Computed values

AgIn<sub>5</sub>Mg<sub>4</sub>(110) surface [P4/mmm, No. 123], film thickness 9.1 Å; DFT (LDA) (remark: doubtful: it includes the strain energy of another functional's geometry); specific surface energy: 0.82 J/m²
BaIr4In6, (001) film, about 10 Å thick (on the ordered crystal's own axes), with Al for the outermost In; DFT-PBEsol; density of states within about 0.2 eV of the Fermi energy: 0.672 states/eV per atom
PtY<sub>5</sub>Zn<sub>4</sub> [P4/mmm, No. 123]; AM05; theoretical band gap: 0.00 eV
In4Te3S, sheet; DFT-r2SCAN; lattice constant a: 4.228 Å; lattice constant b: 7.299 Å; average nearest-neighbor distance: 2.726 Å; separation of the outermost nuclei along the surface normal: 5.657 Å; mean Te–neighbor distance (3 nearest neighbors): 2.838 Å
Ba<sub>2</sub>GeO<sub>2</sub>Te<sub>2</sub>(010) surface [P2<sub>1</sub>/m, No. 11], film thickness 12.8 Å; DFT-HSE06 (remark: doubtful: it includes the strain energy of another functional's geometry); specific surface energy: 0.13 J/m²
InSb<sub>5</sub>Te<sub>9</sub> [Cm, No. 8], nanosheet, thickness of 2 layers; HSE06+D3 (remark: doubtful); EA: 4.56 eV
Ti2W2CN [I-4m2]; DFT-r2SCAN; density of states within about 0.2 eV of the Fermi energy: 0.689 states/eV per atom
Ga<sub>4</sub>O<sub>8</sub>V [C2/m, No. 12], Co<sub>Ga</sub> defect (4-fold site), substituted fraction x = 1/8; DFT-r2SCAN; lattice constant a: 12.25 Å; lattice constant b: 3.031 Å; lattice constant c: 9.441 Å; average of the 4 shortest interatomic distances from the doping site: 1.897 Å; ΔV<sub>atom</sub>/V<sub>atom</sub>: 0.196 %
O<sub>6</sub>Pb<sub>3</sub>Sn(11-20) surface [R-3, No. 148], film thickness 5.9 Å; DFT-HSE06; specific surface energy: 0.39 J/m²
CuIrMg<sub>3</sub>Y<sub>3</sub>Zn [P3, No. 143], Ir<sub>Mg</sub><sup>×</sup> defect, 27-atom simulation cell, with respect to the elemental phases; DFT-HSE06 (remark: doubtful: it includes the strain energy of another functional's geometry); formation energy: -0.43 eV
La<sub>5</sub>S<sub>8</sub>Y<sub>3</sub> [R-3m, No. 166], Y<sub>La</sub><sup>×</sup> defect (site 1 of 3), 32-atom simulation cell, with respect to the elemental phases; DFT-PBEsol; formation energy: 0.06 eV
Al<sub>3</sub>Np [Pm-3m, No. 221], Vac<sub>Al</sub><sup>×</sup> defect, simulation box of 32 atoms; DFT-PBEsol (remark: doubtful); total magnetic moment per cell: 0.000 Bohr magnetons; maximum local spin moment: 3.534 Bohr magnetons
GeSiO4 [P2221], neutral O vacancy (next to 1 Ge and 1 Si), 24-atom cell; DFT-HSE06; mean outward relaxation of the nearest neighbours around the defect: -0.237 Å; maximum displacement of a host atom from its unrelaxed position: 0.988 Å
Hg<sub>3</sub>MgS<sub>6</sub>Zn<sub>2</sub> [Cm, No. 8]; DFT-HSE06; theoretical largest gap near E<sub>F</sub>: 1.704 eV; theoretical highest occupied to lowest unoccupied eigenvalue gap: 1.704 eV
B<sub>12</sub>Pu [Fm-3m, No. 225]; DFT-r2SCAN; theoretical band gap: 0.00 eV
PbSn4S5 [I4]; MACE-MPA-0 (machine-learned potential); cell volume per atom: 25.8 Å^3/atom
Al<sub>4</sub>RhRu<sub>3</sub>(100) surface [I4/mmm, No. 139], film thickness 4.2 Å; DFT-HSE06; density of states within about 0.2 eV of the Fermi energy: 0.520 states/eV per atom
CoCu<sub>2</sub>Ni<sub>3</sub> [P-3m1, No. 164]; DFT-PBEsol; compression modulus: 206 GPa
MgNiSi(100) surface [P4/nmm, No. 129], film thickness 7.7 Å; WC; density of states within about 0.2 eV of the Fermi energy: 0.468 states/eV per atom
Sc3Mn2PdGe3 [Amm2], (010) surface, 16.9 Å film; HSE03 (remark: not the ground state); theoretical band gap: 0.00 eV
Pt<sub>4</sub>Si<sub>3</sub>Sr<sub>2</sub>(100) surface [I-4m2, No. 119], film thickness 6.2 Å; HSEsol; theoretical band gap: 0.00 eV
Zr8Sn [I4/mmm], (110) surface, 13.6 Å film; DFT-HSE06 (remark: doubtful: it includes the strain energy of another functional's geometry); specific surface energy: 1.82 J/m²
Al<sub>2</sub>Mg<sub>2</sub>S<sub>2</sub>Se<sub>3</sub> [P-3m1, No. 164]; r2SCAN+rVV10; directional harmonic mean hole mass ⟨1/m<sub>h</sub>*⟩⁻¹: 0.581 m₀
ordered Mg<sub>0.5</sub>Cd<sub>0.25</sub>Zn<sub>0.25</sub>Te(11-20) surface [R3m, No. 160], film thickness 4.5 Å; r2SCAN+SOC (remark: doubtful: it includes the strain energy of another functional's geometry); specific surface energy: 0.27 J/m²
ilmenite-type GeMgO<sub>3</sub> [R-3, No. 148]; GW (G0W0@r2SCAN); theoretical band gap: 6.74 eV [measured: GeMgO3 (Pbca): optical gap 5.68 eV (polycrystal, 295 K, diffuse reflectance)]
BaRhIn2, (001) film, about 8 Å thick, with Al for the outermost In; DFT-r2SCAN; density of states within about 0.2 eV of the Fermi energy: 0.287 states/eV per atom
Pd<sub>2</sub>Ta<sub>5</sub> [I4/mmm, No. 139]; DFT-r2SCAN; lattice constant a: 3.283 Å; lattice constant c: 22.18 Å
ordered CaPd<sub>2</sub>Ge<sub>1.5</sub>Si<sub>0.5</sub> [P-4m2, No. 115], Si<sub>i</sub><sup>×</sup> defect, 30-atom simulation cell, with respect to the elemental phases; DFT-HSE06 (remark: doubtful: it includes the strain energy of another functional's geometry); formation energy: 1.47 eV
Ge<sub>5</sub>Mo<sub>3</sub>Si<sub>3</sub>V [Pm, No. 6], neutral vanadium on the Mo site (site 1 of 3), simulation box of 24 atoms; DFT-HSE06; density of states within about 0.4 eV of the Fermi energy: 0.258 states/eV per atom
Si4CGe3 [C2], neutral C interstitial, 64-atom cell, from the pure elements; DFT-HSE06 (remark: doubtful: it includes the strain energy of another functional's geometry); formation energy: 3.08 eV
Al<sub>2</sub>Pd [Fm-3m, No. 225], In<sub>Al</sub> defect, substituted fraction x = 1/32; SOGGA (remark: doubtful); density of states within about 0.4 eV of the Fermi energy: 0.341 states/eV per atom
zinc-blende InP [F-43m], (110) surface, 10.4 Å film; evGW0@r2SCAN; theoretical band gap: 2.09 eV [measured: bulk InP (zinc blende, F-43m): band gap 1.34 eV (300 K)]